First-principles data

hybrid DFT (HSE06) predicts that hexagonal AlTaN2 (P6_3/mmc, No. 194) has a calculated least direct gap of 2.20 eV and a calculated band gap with spin-orbit coupling of 1.62 eV.
hybrid DFT (HSE06) gives rhombohedral NdMoN3 (R3c, No. 161) (remark: 4f levels left out) a calculated least direct gap of 2.32 eV.
hybrid DFT (HSE06) gives monoclinic AlTaO4 (C2/m, No. 12) a calculated least direct gap of 6.08 eV.
hybrid DFT (HSE06) gives monoclinic NaSnOF3 (P2_1/c, No. 14) a calculated least direct gap of 4.55 eV, a calculated band gap with spin-orbit coupling of 4.56 eV, a density of 4.28 g/cm³ and an energy above competing phases of 77 meV/atom.
hybrid DFT (HSE06) gives trigonal BaZnO2 (P3_121, No. 152) a calculated least direct gap of 3.96 eV.
hybrid DFT (HSE06) gives tetragonal SrLaMnAlO6 (P4/nmm, No. 129) a calculated least direct gap of 3.27 eV.
r2SCANh predicts that inverse spinel NiGa2O4 (P4_122, No. 91) has a calculated least direct gap of 3.34 eV, a calculated band gap with spin-orbit coupling of 3.30 eV, a density of 6.23 g/cm³ and an energy above competing phases of -46 meV/atom. Measurements on NiGa2O4 (alloy, Fd-3m) find a band gap of 3.8 eV (film, spectroscopic ellipsometry).
hybrid DFT (HSE06) predicts that hexagonal α-Al2S3 (without spin polarization) has a calculated least direct gap of 3.99 eV and a density of 2.26 g/cm³. In the lab, Al2S3 (P61) shows a density of 2.32 g/cm³ (single crystal). In the lab, Al2S3 (α, P61) shows a band gap of 4.1 eV (300 K).
r2SCANh gives rhombohedral Sr3WO6 (R-3, No. 148) a calculated least direct gap of 4.55 eV, a density of 5.66 g/cm³ and an energy above competing phases of 23 meV/atom.
hybrid DFT (HSE06) predicts that rhombohedral Rh2(SO4)3 (R-3, No. 148) has a calculated least direct gap of 3.66 eV.
hybrid DFT (HSE06) predicts that monoclinic Ag2InGaTe2Se2 (C2, No. 5) has a calculated least direct gap of 1.15 eV.
r2SCAN+U predicts that Lu2Co(SO4)2(TeO3)2 (P-1) has a calculated least direct gap of 3.72 eV.